According to SOGGA, Cu5Ge (R32) has a volume per atom of 11.8 Å^3/atom. According to rigid-ion Morse (force field), MgZnO2 (P4/mmm) (at 10 GPa) has a volume per atom of 8.8 Å^3/atom. According to LDA, MoZr3 (P4/nmm, #129) has a volume per atom of 19.6 Å^3/atom. At the TPSS level, Al4LaW2 (I4/mmm, #139) shows a volume per atom of 17.8 Å^3/atom. At the PBEsol+D3 level, GaH4InNa2 (Amm2, #38) shows a volume per atom of 15.5 Å^3/atom. According to BEEF-vdW, Au4Ba2GaIn2Zn (C222, #21) (-1% (001) biaxial strain) has a volume per atom of 26.3 Å^3/atom. At the rigid-ion Morse (force field) level, O4SnZr (Cmmm, #65) shows a volume per atom of 12.4 Å^3/atom. According to BEEF-vdW, AsBeNa (P63/mmc, #194) has a volume per atom of 19.2 Å^3/atom. As measured, it has a volume of 18.85 Å³/atom (diffraction). According to HISS, Hg2ZnSeTe2 (I-4m2) has a volume per atom of 30.6 Å^3/atom. According to AM05, HfMoTaW (F-43m, #216) has a volume per atom of 17.0 Å^3/atom. According to r²SCAN, Sc3Zr (P4/mmm, #123) has a volume per atom of 24.4 Å^3/atom. According to PBEsol, Al2BGaP4 (Amm2, #38) has a volume per atom of 18.0 Å^3/atom. At the r²SCAN level, Ga2MgZr (P4/mmm, #123) shows a volume per atom of 17.8 Å^3/atom. At the HSEsol level, AgMg2Zn3 (R-3m, #166) shows a volume per atom of 16.6 Å^3/atom. According to LDA, TiTaAlC (P63mc) has a volume per atom of 13.6 Å^3/atom. According to r2SCAN+rVV10, Co2MgSc3 (P4/mmm, #123) has a volume per atom of 18.2 Å^3/atom. According to PBEsol, AlCuNb (P63/mmc, #194) has a volume per atom of 14.8 Å^3/atom. At the PET-OMAD-S (machine-learned potential) level, palmierite-type Ba3O8V2 (uniaxial strain ε = -0.75% along [1-100]) shows a volume per atom of 15.5 Å^3/atom. In experiments on unstrained Ba3O8V2 (R-3m), the volume is 15.79 Å³/atom (diffraction). According to vdW-DF-cx, CaAu2In (P4/mmm) has a volume per atom of 21.3 Å^3/atom. At the PBEsol level, Al2CuLiTe4 (I-4, #82) shows a volume per atom of 28.0 Å^3/atom. According to LDA, AlB2-type HfB2 (P6/mmm) has a volume per atom of 9.5 Å^3/atom. Measurements on HfB2 (P6/mmm) find a volume of 9.90 Å³/atom (diffraction). At the PBEsol level, AgMnO2 (C2/m, #12) (+2% (100) biaxial strain) (remark: not the ground state) shows a volume per atom of 12.3 Å^3/atom. According to PET-OMAD-S+D3(BJ) (machine-learned potential), Al4CO4 (Cmc21) has a volume per atom of 12.3 Å^3/atom. Measurements on Al4CO4 (Cmc21) find a volume of 12.46 Å³/atom (diffraction). At the OFR2 level, B3CMo6 (Amm2, #38) shows a volume per atom of 11.2 Å^3/atom. At the rVV10 level, PtTiNb2S8 (P3m1) shows a volume per atom of 19.9 Å^3/atom. At the HSE06 level, Ca2Ni2Zn (Immm, #71) (+1.6% (100) biaxial strain) shows a volume per atom of 19.8 Å^3/atom. At the SOGGA level, Cu2GePd3 (Cmmm, #65) (uniaxial strain ε = -2% along [010]) shows a volume per atom of 13.2 Å^3/atom. According to TM, Au3In (Pmmn) has a volume per atom of 17.9 Å^3/atom. Experimentally, it has a volume of 17.98 Å³/atom (diffraction). At the HISS+SOC level, AgSbSn (F-43m, #216) (uniaxial strain ε = +1.5% along [001]) shows a volume per atom of 26.3 Å^3/atom. According to r²SCAN, GaIn3N4 (P3m1, #156) has a volume per atom of 14.5 Å^3/atom. According to r²SCAN, Ba2BrCIN2 (Cm, #8) has a volume per atom of 29.3 Å^3/atom. At the PBEsol level, KSrSb (P4/nmm) shows a volume per atom of 42.8 Å^3/atom.